DFT-PBE predicts that Ge2CO6 (#5) (cell parameters taken from Si2CO6) has a computed minimum vertical band gap of 3.717 eV.

GFN1-xTB (tight binding) gives SiGe (#156) (at a pressure of 1 GPa) (remark: without LO-TO splitting) a highest phonon wavenumber at q = 0 (without LO–TO splitting) of 448 cm^-1. Experiment gives Si0.5Ge0.5 (diamond-type random alloy, Fd-3m) a highest zone-centre phonon of 490 cm⁻¹ (film, 300 K, Raman scattering).

PBE+U predicts that Rb2EuIn7 (#63) has a total magnetic moment per atom of 0.00 μB per atom.

GLLB-SC predicts that a sheet of hafnium dioxide (isotropic in-plane strain of +1.2%) has a computed minimum vertical band gap of 8.211 eV.

DFT-PBE gives rock-salt magnesium sulphide ((001)-plane biaxial strain: +1.5%) a static k value of 18.2. When unstrained MgS (rock salt, Fm-3m) is measured, the static permittivity is 11.

PBE+D3(BJ) gives HfZrSnS6 (#156) ((0001)-plane biaxial strain: -1%) a strain perpendicular to the (0001) plane of 0.492 %.

DFT (LDA) gives CoNiIn2 (#123) ((100)-plane biaxial strain: +2%) a total magnetic moment per atom of 0.07 μB per atom.

rigid-ion Morse (force field) gives BaSc2SnO6 (#155) (remark: without LO-TO splitting) a highest phonon wavenumber at q = 0 (without LO–TO splitting) of 847 cm^-1.